Computed values

crystal & symmetry & system & method & remark & result & lab value \\
\hline
InSbOF5 & C2/m, no. 12 & - & PBEsol & doubtful & hole mass (harmonic mean over directions) 2.042 m_e & - \\
HfTaN2 & P-6m2, no. 187 & at 8 GPa & SevenNet-0 (machine-learned potential) & - & volume 10.9 Å³ per atom & - \\
Ti2HfCN2 & P3m1, no. 156 & - & PBE & - & energy of formation -1.47 eV per atom & - \\
Cd3STe2 & I4/mmm, no. 139 & - & PBEsol & - & energy of formation -0.30 eV per atom & - \\
rock-salt calcium oxide & Fm-3m, no. 225 & at 6 GPa & rigid-ion Morse (force field) & - & volume 13.0 Å³ per atom & CaO (Fm-3m) at ambient pressure: volume = 13.94 Å³/atom (298 K, diffraction) \\
SnSiO4 & I-4 & - & PBE & - & lowest optical phonon at the zone centre (negative if imaginary) 116.5 cm⁻¹; mean electronic relative permittivity 2.613 & - \\
InSc2F9 & Cmmm, no. 65 & - & PBEsol & - & static permittivity 7.7 & - \\
PtPd2NiSi4 & Pm, no. 6 & - & PBEsol & - & mean distance from the Pt site to its 10 nearest neighbours 2.616 Å & - \\
wurtzite MgTe & P63mc & +1.5% biaxial strain in the (10-10) plane & RPBE & - & volume 36.1 Å³ per atom & unstrained MgTe (P63mc): volume = 32.42 Å³/atom (diffraction) \\
Ba2MnFeO6 & P4/mmm, no. 123 & -1.6% uniaxial strain along [100] & PBEsol & - & volume 11.8 Å³ per atom & - \\
ZrTi3N4 & Pm-3m, no. 221 & - & PBEsol & - & energy of formation -1.86 eV per atom & - \\
C5Si7 & P3m1 & - & optB88-vdW & doubtful: it includes the strain energy of another functional's geometry & energy of formation 0.49 eV per atom & - \\
Pb2SnTiO6 & Pmm2 & -0.8% biaxial strain in the (001) plane & PBE & - & energy relative to the unstrained cell 0.968 meV/atom; mean in-plane stress, positive in tension -1.301 GPa & - \\
Sr2NbWO6 & P4/m, no. 83 & at 8 GPa & PBEsol & - & density of states within about 0.2 eV of the Fermi level 0.236 states/eV per atom & - \\
Hf2Pd & I4/mmm, no. 139 & on the lattice of Hf2Au & PBEsol & - & resistivity times mean free path, ρλ (in the basal plane) 14.14 10⁻¹⁶ Ω m²; resistivity times mean free path, ρλ (along c) 9.162 10⁻¹⁶ Ω m² & - \\
ThPdSn & F-43m & - & r²SCAN & - & calculated band gap 0.43 eV & - \\